## Cd3S2SeTeZn in Cm, #8
DFT-r2SCAN results
mean atomic volume: 27.0 Å3/atom

## dhcp Cu
vdW-DF-cx results
mean atomic volume: 11.4 Å3/atom
experimental value: Cu (Fm-3m): volume 11.49 Å³/atom (180 K, diffraction)

## C5V4W in P-6m2, #187, using the WMo4C5 cell parameters
DFT-PBEsol results
average nearest-neighbor distance ⟨dNN⟩: 2.175 Å
average V-site bond length (6 nearest neighbors): 2.176 Å

## AlPd3 in P63/mmc, #194
DFT-PBEsol results
N(E) within ~0.2 eV of EF: 0.830 states/eV per atom